Simulation summary

According to LDA, tetragonal CaAlSb (space group #139) has a cell volume per atom of 23.6 A^3/atom.

According to HSE06, cubic ScAgPdIn (space group #216) has a calculated bandgap of 0.00 eV.

At the PBEsol level, orthorhombic Sr2CdPSb (space group #36) shows a bulk modulus K of 42 GPa.

At the HSEsol level, IrNi2GaB (space group P4/mmm) shows a frequency of the lowest Γ-point optical mode (negative values denote imaginary frequencies) of 78.36 cm^-1.

According to r2SCAN+D4, trigonal K3ClBr2 (space group #164) (at 1.5 GPa) has a frequency of the lowest Γ-point optical mode (negative values denote imaginary frequencies) of 69.73 cm^-1, a ⟨ε_∞⟩ of 2.480, a mean long-wavelength refractive index of 1.575 and a signed birefringence (n_ε − n_ω) of -0.002.

According to PBEsol, tetragonal Na2InGaSe4 (space group #121) has an electron band mass of 0.16 m₀.

At the HSE06+D3(BJ) level, triclinic N2IBrCl2 (space group #2) shows a ΔH_f of -0.21 eV/atom.

According to HSE06, wurtzite gallium monophosphide (-1.5% biaxial strain in the (10-10) plane) has a calculated direct gap E_g,dir of 2.030 eV. In experiments on GaP (wurtzite, P63mc), the band gap is 2.13 eV (nanostructure, 4 K).